First-principles data

When TiWN2 (space group Pmmn) is calculated with r²SCAN (remark: doubtful), the resistivity at 300 K is 28.0 μΩ cm. We ran PBEsol on trigonal S$_2$SeY$_3$ (space group No. 164) and found that its resistivity at 300 K is 28.1 μΩ cm. We ran PBEsol on tetragonal AsNi$_2$PRh$_2$ (space group No. 99) and found that its resistivity at 300 K is 15.0 μΩ cm. When Ga4N3As (space group P3m1) (+3% biaxial strain in the (10-10) plane) is calculated with PBEsol, the resistivity at 300 K is 56.9 μΩ cm. When hexagonal AgAl$_2$PdTi$_2$ (space group No. 187) is calculated with r²SCAN, the resistivity at 300 K is 43.5 μΩ cm. When monoclinic MoNb$_2$Ti (space group No. 12) is calculated with r²SCAN, the resistivity at 300 K is 23.8 μΩ cm. We ran r²SCAN on cubic MgOSr$_3$ (space group No. 221) and found that its resistivity at 300 K is 43.0 μΩ cm. When tetragonal PW (space group No. 109) is calculated with r²SCAN, the resistivity at 300 K is 27.3 μΩ cm. As measured, PW (orthorhombic MnP-type (B31), Pnma) has a resistivity of 40 μΩ cm (single crystal, 295 K, four-probe resistivity). When orthorhombic Al$_4$NiPdY$_2$ (space group No. 38) (in the unit cell of Y$_2$PdAuAl$_4$) is calculated with PBEsol, the resistivity at 300 K is 38.1 μΩ cm. When tetragonal Ag$_3$Sc$_2$ (space group No. 139) is calculated with r²SCAN, the resistivity at 300 K is 22.4 μΩ cm. We ran PBEsol on cubic Ag$_3$NPd (space group No. 221) (remark: doubtful) and found that its resistivity at 300 K is 20.7 μΩ cm. We ran PBEsol on tetragonal AgBaSn (space group No. 129) and found that its resistivity at 300 K is 66.5 μΩ cm.